Formula & Symmetry & System & Functional & Result & lab value \\
\hline
TaNb$_2$WC$_2$ & P3m1, trigonal & - & GGA-PBE & lattice constant a 3.118 Å; lattice constant c 9.767 Å & - \\
Mg$_2$TiGeO$_6$ & R3, rhombohedral & - & GGA-PBEsol & lattice constant a 5.016 Å; lattice constant c 13.77 Å & - \\
In$_3$Ga$_3$Al$_2$As$_8$ & P3m1, trigonal & substitutional Pb on the Ga site (site 2 of 3), 1-in-9 replacement & GGA-PBE & lattice constant a 4.200 Å; lattice constant c 27.54 Å; mean distance from the doped site to its 4 nearest neighbours 2.790 Å; change in volume per atom 1.630 % & - \\
VGeSi & F222 & - & GGA-PBE & lattice constant a 4.685 Å; lattice constant b 8.279 Å; lattice constant c 8.546 Å; density 6.079 g/cm³; mean distance to the nearest neighbour 2.523 Å; shortest distance between two atoms 2.514 Å & - \\
bcc iron & - & - & GGA-PBEsol & lattice constant a 2.803 Å; density 8.425 g/cm³; mean distance to the nearest neighbour 2.427 Å; shortest distance between two atoms 2.427 Å & a = 2.86 Å (bcc, 298 K), density 7.874 g/cm³ (at STP) \\
BiRuO$_3$ & R3c, rhombohedral & - & GGA-PBE & lattice constant a 5.797 Å; lattice constant c 12.73 Å & - \\
In3P2As & Imm2 & - & GGA-PBE & lattice constant a 4.259 Å; lattice constant b 12.77 Å; lattice constant c 6.016 Å; density 4.885 g/cm³; mean distance to the nearest neighbour 2.590 Å; shortest distance between two atoms 2.577 Å & - \\
cadmium(II) oxide & F-43m, cubic & - & GGA-PBEsol & lattice constant a 5.048 Å; density 6.631 g/cm³; mean distance to the nearest neighbour 2.186 Å; mean distance from Cd to its 4 nearest neighbours 2.186 Å & CdO (rock salt, Fm-3m): density 8.2386 g/cm³ (300 K, X-ray density) \\
rock-salt silicon carbide & Fm-3m, cubic & - & GGA-PBE & lattice constant a 4.055 Å; density 3.995 g/cm³; mean distance to the nearest neighbour 2.027 Å; shortest distance between two atoms 2.027 Å & SiC (phase not stated): density 3.2 g/cm³ (fibre) \\
Pd$_3$AuSn$_2$ & P-3m1, trigonal & - & GGA-PBEsol & lattice constant a 4.543 Å; lattice constant c 5.690 Å & - \\
LiRhAl$_2$ & Fm-3m, cubic & - & GGA-PBEsol & lattice constant a 5.980 Å; density 5.087 g/cm³; mean distance to the nearest neighbour 2.590 Å; shortest distance between two atoms 2.590 Å & a = 5.977 Å (diffraction) \\
LiZnSb & P63mc & - & LDA & lattice constant a 4.328 Å; lattice constant c 7.012 Å; density 5.667 g/cm³; mean distance to the nearest neighbour 2.667 Å; shortest distance between two atoms 2.632 Å & a = 4.428, c = 7.154 Å (powder XRD), density 5.222 g/cm³ (GaGeLi type) \\
MoReS$_4$ & Pmma, orthorhombic & - & PBE+D3(BJ) & lattice constant a 12.06 Å; lattice constant b 3.110 Å; lattice constant c 5.445 Å & - \\
HfZrC$_2$ & P4/mmm, tetragonal & - & GGA-PBEsol & lattice constant a 3.280 Å; lattice constant c 4.637 Å; density 9.777 g/cm³; mean distance to the nearest neighbour 2.319 Å; shortest distance between two atoms 2.319 Å & - \\
tetragonal STO & I4/mcm, tetragonal & - & r²SCAN & lattice constant a 5.528 Å; lattice constant c 7.839 Å; density 5.087 g/cm³; mean distance to the nearest neighbour 2.103 Å; mean distance from Ti to its 6 nearest neighbours 1.959 Å & a = 5.511, c = 7.796 Å (diffraction); SrTiO3 (perovskite, Pm-3m): density 5.12 g/cm³ (from unit-cell volume) \\
T2-MgAl$_2$C$_2$ & P-3m1, trigonal & substitutional Li on the Mg site, 1-in-9 replacement & r²SCAN & lattice constant a 3.375 Å; lattice constant c 5.744 Å; mean distance from the doped site to its 12 nearest neighbours 2.627 Å; change in volume per atom -0.213 % & - \\
InGa$_2$SbAs$_2$ & P3m1, trigonal & substitutional Cd on the Ga site (next to 1 As and 3 Sb), 12.5% Cd doping & GGA-PBEsol & lattice constant a 4.211 Å; lattice constant c 10.48 Å; mean distance from the doped site to its 4 nearest neighbours 2.674 Å; change in volume per atom 0.994 % & - \\
ZrTa$_4$C$_5$ & R-3m, rhombohedral & - & r²SCAN & lattice constant a 3.187 Å; lattice constant c 39.03 Å & - \\
Si4GeC3 & P-43m & P substituting for Si, 25% P & GGA-PBEsol & lattice constant a 4.633 Å; mean distance from the doped site to its 4 nearest neighbours 1.978 Å; change in volume per atom -2.010 % & - \\
tungsten(VI) oxide & Cmcm, orthorhombic & - & r²SCAN & lattice constant a 5.468 Å; lattice constant b 5.495 Å; lattice constant c 7.480 Å & - \\
SnSb$_2$Te$_4$ & - & substitutional Bi on the Sb site in a sheet, 1-in-8 replacement & r²SCAN & lattice constant a 4.356 Å; height between the outermost atoms 11.11 Å; mean distance from the doped site to its 6 nearest neighbours 3.158 Å; change in area per atom 0.517 % & - \\
cristobalite silicon dioxide & P4$_1$2$_1$2, tetragonal & - & r²SCAN & lattice constant a 4.991 Å; lattice constant c 6.933 Å; density 2.311 g/cm³; mean distance to the nearest neighbour 1.612 Å; shortest distance between two atoms 1.612 Å & a = 4.973, c = 6.927 Å (low cristobalite, from used silica brick, X-ray diffraction), density 2.3 g/cm³ (cristobalite, tetragonal) \\
TiNiSi4 & R-3m & - & GGA-PBEsol & lattice constant a 3.642 Å; lattice constant c 22.65 Å; density 4.193 g/cm³; mean distance to the nearest neighbour 2.353 Å; shortest distance between two atoms 2.284 Å & - \\
ScInSi$_2$O$_7$ & C2, monoclinic & - & GGA-PBEsol & lattice constant a 6.567 Å; lattice constant b 8.570 Å; lattice constant c 4.711 Å & - \\
pyrite palladium diselenide & - & - & GGA-PBEsol & lattice constant a 6.151 Å; density 7.545 g/cm³; mean distance to the nearest neighbour 2.490 Å; shortest distance between two atoms 2.449 Å & PdSe2 (distorted pyrite-type orthorhombic, Pbca): density 6.77 g/cm³ \\
Si$_2$GeSn & P3m1, trigonal & - & GGA-PBE & lattice constant a 4.093 Å; lattice constant c 6.821 Å & - \\
beta-tin & I4$_1$/amd, tetragonal & - & GGA-PBE & lattice constant a 5.936 Å; lattice constant c 3.199 Å; density 6.995 g/cm³; mean distance to the nearest neighbour 3.074 Å; mean distance from Sn to its 6 nearest neighbours 3.116 Å & a = 5.83 Å (β), density 7.29 g/cm³ (β (white, body-centred tetragonal)) \\
InGaSSe & - & substitutional Cd on the In site in a sheet, 1-in-9 replacement & GGA-PBE & lattice constant a 3.887 Å; height between the outermost atoms 5.038 Å; mean distance from the doped site to its 4 nearest neighbours 2.581 Å; change in area per atom 1.128 % & - \\
rhombohedral BTO & - & - & GGA-PBEsol & lattice constant a 5.649 Å; lattice constant c 6.945 Å & a = 5.655, c = 6.953 Å (diffraction) \\
SiGe & Cm & - & GGA-PBE & lattice constant a 13.16 Å; lattice constant b 3.967 Å; lattice constant c 5.612 Å & - \\
CdZnW$_2$O$_8$ & P2, monoclinic & - & GGA-PBE & lattice constant a 4.910 Å; lattice constant b 5.973 Å; lattice constant c 5.050 Å; β of the conventional cell 91.14 ° & - \\
carbon & R-3m, rhombohedral & - & rev-vdW-DF2 & lattice constant a 2.465 Å; lattice constant c 20.43 Å; density 2.226 g/cm³; mean distance to the nearest neighbour 1.423 Å; mean spacing of the layers 3.405 Å & C (lonsdaleite, P63/mmc): density 3.51 g/cm³ \\